Simulation summary

## GaAs, +1% uniaxial strain parallel to [111]
vdW-DF-cx results
mean atomic volume: 23.8 Å³/atom
measured: unstrained GaAs (F-43m): volume = 22.59 Å³/atom (diffraction)

## Si₂CSn [R3m], P = 8 GPa
rev-vdW-DF2 results
mean atomic volume: 15.5 Å³/atom

## Sc₂InAlN₄ [Pmmm], (001)-plane biaxial strain: -0.75%
PET-OMat-S (machine-learned potential) results
mean atomic volume: 11.1 Å³/atom

## Ti2W3 [Fmmm]
PBE+D3(BJ) results
mean atomic volume: 15.7 Å³/atom

## HfTi₈ [Amm2], (001)-plane biaxial strain: +1%
DFT (PBEsol) results
mean atomic volume: 17.2 Å³/atom

## ordered CdS₀.₂₅Se₀.₇₅ [P3m1]
PET-OMat-S (machine-learned potential) results
mean atomic volume: 28.9 Å³/atom

## HCdOF [P63mc]
DFT (PBE) results
mean atomic volume: 12.9 Å³/atom

## Ba₂SrTi₃O₉ [Cmmm], (001)-plane biaxial strain: +0.5%
MACE-MPA-0 (machine-learned potential) results
mean atomic volume: 12.9 Å³/atom

## bcc Rb, +1% uniaxial strain parallel to [001]
DFT (PBEsol) results
mean atomic volume: 85.1 Å³/atom
measured: unstrained Rb (Im-3m): volume = 87.10 Å³/atom (5 K, diffraction)

## thortveitite-type Mg₂As₂O₇ [C2/m], (010)-plane biaxial strain: +1.5%
DFT (PBEsol) results
mean atomic volume: 12.2 Å³/atom
measured: unstrained Mg2As2O7 (C2/m): volume = 11.77 Å³/atom (diffraction)

## D022 TaAl3 [I4/mmm]
PW91 results
mean atomic volume: 16.0 Å³/atom
measured: volume = 15.75 Å³/atom (293 K, diffraction)

## rocksalt InP
DFT (PBE) results
mean atomic volume: 21.5 Å³/atom
measured: InP (F-43m): volume = 25.27 Å³/atom (diffraction)

## ordered AlP₀.₅As₀.₅ [R3m]
r2SCAN+D3(BJ) results
mean atomic volume: 21.4 Å³/atom

## ordered In₀.₅Ga₀.₅Sb [P3m1], +2% uniaxial strain parallel to [112̄0]
PET-OMat-S (machine-learned potential) results
mean atomic volume: 33.7 Å³/atom

## Nb₃W₂Mo [P3m1], +0.8% uniaxial strain parallel to [112̄0]
PET-OMat-S (machine-learned potential) results
mean atomic volume: 17.1 Å³/atom

## TiCr₃O₆ [R3]
DFT (PBEsol) results
mean atomic volume: 9.5 Å³/atom

## Ge2Ga2Te5 [P-3m1], +1.2% biaxial strain in the (0001) plane
rVV10 results
mean atomic volume: 28.8 Å³/atom

## HfTiSi₂O₈ [Immm]
LAK results
mean atomic volume: 9.7 Å³/atom

## TiS [R-3m]
MACE-MPA-0 (machine-learned potential) results
remark: doubtful: it relaxed to a cell whose proportions differ from the given one's by over 8%
mean atomic volume: 14.8 Å³/atom
measured: volume = 14.86 Å³/atom (diffraction)

## AuAg12In3 [Pmmm], +1.6% uniaxial strain along [010]
DFT (PBEsol) results
mean atomic volume: 17.5 Å³/atom

## Ag₃Cu₃Sn₂ [Pmm2], (001)-plane biaxial strain: +0.75%
PET-OMAD-S (machine-learned potential) results
mean atomic volume: 16.1 Å³/atom

## Mn₂NiCuSb₂ [R3m], -0.8% uniaxial strain parallel to [0001]
PET-OMat-S (machine-learned potential) results
mean atomic volume: 18.1 Å³/atom

## PbV₂SnO₆ [Fm3̄m]
DFT (PBEsol) results
mean atomic volume: 11.3 Å³/atom

## Ag₄SnIn [R3], P = 8 GPa
PET-MAD-S 1.6 (machine-learned potential) results
mean atomic volume: 17.8 Å³/atom